Simulation summary

* Al₂Cu₄Sr₃ (C2/m, monoclinic): r²SCAN mean atomic volume 22.8 Å3/atom
* ordered Cr₃Sn₀.₂₅Si₀.₇₅ (Fm3̄, cubic): HISS mean atomic volume 11.4 Å3/atom
* NiCoSi₂ (Pmc2₁, orthorhombic): GGA-PBEsol mean atomic volume 11.6 Å3/atom
* TaHf₃S₂Te₃Se₃ (Pm, monoclinic): rVV10 mean atomic volume 26.4 Å3/atom
* Ba4SnPbBi5 (Pm): HISS mean atomic volume 38.3 Å3/atom
* Y4AuCu2Zn (R-3m): GGA-PBEsol mean atomic volume 21.2 Å3/atom
* Ga₂Te₅ (Cmc2₁, orthorhombic): HSE06+D3 mean atomic volume 32.7 Å3/atom
* Ni₄Ti (I4/m, tetragonal): vdW-DF3-opt2 mean atomic volume 11.3 Å3/atom
* CoTi₄Zr (P4/mmm, tetragonal): EAM (force field) (remark: doubtful: it relaxed to a cell whose proportions differ from the given one's by over 8%) mean atomic volume 17.4 Å3/atom
* Mg2C3 (C2/m): GGA-PBEsol mean atomic volume 10.8 Å3/atom
* Pb₂RhSc₃Y₃ (P6̄2m, hexagonal): optPBE-vdW mean atomic volume 25.7 Å3/atom
* Pd₂TmSi₂ (I4/mmm, tetragonal): GGA-PBEsol mean atomic volume 16.6 Å3/atom
* ZnMgSrBaN (Pmmm, orthorhombic): BEEF-vdW mean atomic volume 26.7 Å3/atom
* TiSn2TaSe6S2 (Pm): rev-vdW-DF2 mean atomic volume 24.2 Å3/atom
* Mo₅Ta (P3̄m1, trigonal): EAM (force field) mean atomic volume 15.9 Å3/atom
* Ni₂WTi₃ (P4/mmm, tetragonal): PET-OMat-S (machine-learned potential) mean atomic volume 14.5 Å3/atom
* MoNbHf₄N₆ (Amm2, orthorhombic): GGA-PBEsol mean atomic volume 11.0 Å3/atom
* ordered HfSiTe₀.₅S₀.₅ (P4mm, tetragonal): PET-OMat-S (machine-learned potential) mean atomic volume 19.5 Å3/atom
* Al₅GaSbAs₅ (Pmm2, orthorhombic): r²SCAN mean atomic volume 23.8 Å3/atom
* ZnWO4 (I41/a): r²SCAN mean atomic volume 11.2 Å3/atom [measured: ZnWO4 (P2/c): volume 11.03 Å³/atom (diffraction)]
* NiCo₄PdCu₂ (P4/mmm, tetragonal): LDA mean atomic volume 10.9 Å3/atom
* monoclinic ZrO2 (P21/c): r2SCAN+D3(BJ)-ATM mean atomic volume 11.7 Å3/atom [measured: volume 11.70 Å³/atom (diffraction)]
* In2Si2O7 (C2/m): r2SCAN+rVV10 mean atomic volume 11.9 Å3/atom [measured: volume 11.89 Å³/atom (300 K, diffraction)]
* Sc6Si2C (Fm-3m): r²SCAN mean atomic volume 18.7 Å3/atom